{"formula": "TiO2(B)", "sg": "C2/m, no. 12", "case": "+1.6% biaxial strain parallel to (001)", "xc": "GGA-PBE", "longest O bond length in the first coordination shell [angstrom]": 2.167, "out-of-plane strain normal to (001) [%]": -1.273}
{"formula": "ordered Ge0.5Si0.5O2", "sg": "Cmmm, no. 65", "xc": "GGA-PBE", "G_VRH [GPa]": 151.2, "Hill-averaged Young's modulus [GPa]": 371.2}
{"formula": "GaN", "case": "+1.5% biaxial strain parallel to (0001)", "xc": "Tersoff (force field)", "remark": "without LO-TO splitting", "highest optical phonon frequency at Γ [cm⁻¹]": 770, "experimental value": "unstrained GaN (P63mc): highest zone-centre phonon 692 cm⁻¹ (300 K, inelastic x-ray scattering)"}
{"formula": "TcReB4", "sg": "C2/m, no. 12", "xc": "GGA-PBEsol", "electronic DOS in a window of about ±0.4 eV centered on the Fermi energy [states/eV per atom]": 0.218}
{"formula": "ordered Ga0.8Al0.2As0.2P0.2Sb0.6", "sg": "Cm, no. 8", "case": "-1.5% axial strain in the [001] direction", "xc": "PET-MAD-S 1.6+D3(BJ) (machine-learned potential)", "average volume per atom [Å³/atom]": 25.1}
{"formula": "ZrSiO4", "sg": "Cmmm, no. 65", "xc": "GGA-PBE", "D_calc [g/cc]": 4.810, "mean NN distance [angstrom]": 1.867, "a-axis lattice constant [angstrom]": 6.413, "b lattice parameter [angstrom]": 6.613, "c lattice constant [angstrom]": 2.984, "mean Zr-site bond distance (CN = 6) [angstrom]": 2.087, "experimental value": "ZrSiO4 (zircon, I41/amd): density 4.68 g/cm³ (298 K, approximate)"}
{"formula": "lepidocrocite (HFeO2)", "sg": "Cmcm, no. 63", "xc": "WC", "remark": "not the ground state", "calculated band gap Eg [eV]": 0.00}
{"formula": "SiGe", "sg": "Pm", "case": "-3% uniaxial strain along [001], other dimensions held", "xc": "WC", "remark": "doubtful: the gap is so narrow that the bands may be crossed or inverted", "calculated smallest direct gap [eV]": 0.225}
{"formula": "MgZnSe2", "sg": "P4/mmm", "xc": "AM05", "total-energy difference E − E(ordered R-3m) [meV atom⁻¹]": -6.038}
{"formula": "Ni4Pt2FePd", "sg": "Pmmm, no. 47", "xc": "PET-OMat-S (machine-learned potential)", "G_VRH [GPa]": 83.91, "Hill-averaged Young's modulus [GPa]": 217.1, "isotropic Poisson ratio (VRH)": 0.293, "polycrystalline longitudinal sound velocity [km/s]": 4.745, "S-wave velocity of the polycrystalline material [km/s]": 2.565, "elastic Debye temperature θD [K]": 364.2}
{"formula": "Ni8CoFe3", "sg": "P2/m, no. 10", "xc": "r²SCAN", "calculated band gap Eg [eV]": 0.00}
{"formula": "LiOH", "sg": "Cmcm, no. 63", "xc": "PBE+D3(BJ)", "a-axis lattice constant [angstrom]": 2.921, "b lattice parameter [angstrom]": 10.39, "c lattice constant [angstrom]": 2.934, "D_calc [g/cc]": 1.786, "mean NN distance [angstrom]": 1.290, "smallest separation between any lithium atom and another atom [angstrom]": 1.935, "experimental value": "LiOH (tetragonal, P4/nmm): density 1.46 g/cm³ (298 K)"}
{"formula": "ordered CrP0.5As0.5", "sg": "P-6m2, no. 187", "case": "at 6 gigapascals", "xc": "GGA-PBE", "electronic DOS in a window of about ±0.2 eV centered on the Fermi energy [states/eV per atom]": 0.729, "spin polarization ratio near the Fermi energy [%]": 16.74, "maximum spin magnetic moment on a single atom [μ_B]": 2.001}
{"formula": "BaTi2O5", "sg": "C2", "case": "-1.2% biaxial strain in the (100) plane", "xc": "PBE0", "calculated smallest direct gap [eV]": 4.801}
{"formula": "wurtzite InSb", "case": "-1% biaxial strain parallel to (11-20)", "xc": "revPBE+D3(BJ)", "average volume per atom [Å³/atom]": 34.4, "experimental value": "unstrained InSb (F-43m): volume 33.98 Å³/atom (diffraction)"}
{"formula": "cubic perovskite SnPbO3", "xc": "GGA-PBE", "remark": "doubtful", "harmonic average of the effective mass of holes over crystal directions [m0]": 1.524}
{"formula": "CoRh", "sg": "P-6m2, no. 187", "case": "+1% biaxial strain parallel to (0001)", "xc": "GGA-PBE", "a-axis lattice constant [angstrom]": 2.687, "c lattice constant [angstrom]": 4.173, "D_calc [g/cc]": 10.30, "mean NN distance [angstrom]": 2.600, "shortest Rh–neighbor distance in the first coordination shell [angstrom]": 2.600, "longest Rh bond length in the first coordination shell [angstrom]": 2.687}
{"formula": "AlTi", "sg": "P-6m2, no. 187", "case": "+1.6% biaxial strain parallel to (11-20)", "xc": "PET-OMat-S (machine-learned potential)", "E(ε) − E(0) [meV atom⁻¹]": 4.811, "⟨σ∥⟩ (tension positive) [GPa]": 2.703}
{"formula": "InGaSe2", "sg": "R3m", "xc": "SevenNet-l3i5+D3(BJ) (machine-learned potential)", "minimum optical phonon frequency ω_min at the Γ point (imaginary modes negative) [cm⁻¹]": 33.69}
{"formula": "Zr5Ge3", "sg": "P63/mcm, no. 193", "case": "+3% axial strain in the [0001] direction", "xc": "GGA-PBEsol", "average volume per atom [Å³/atom]": 19.7}
{"formula": "HfZr3O8", "sg": "P-42m", "case": "+1% biaxial strain in the (001) plane", "xc": "PET-OMat-S (machine-learned potential)", "average volume per atom [Å³/atom]": 11.7}
{"formula": "CsCl-type ZnGd", "xc": "GGA-PBE", "remark": "without LO-TO splitting", "highest optical phonon frequency at Γ [cm⁻¹]": 125}
{"formula": "ordered PbZr0.5Ti0.5O3", "sg": "Pmm2, no. 25", "case": "+1% biaxial strain parallel to (001)", "xc": "HSE", "calculated band gap Eg [eV]": 3.43}
{"formula": "HfTiO4", "sg": "P21/c", "case": "+4.5% shear strain between [001] and [010]", "xc": "GGA-PBE", "mean NN distance [angstrom]": 1.984, "shortest Ti–neighbor distance in the first coordination shell [angstrom]": 1.937, "longest Ti bond length in the first coordination shell [angstrom]": 2.083}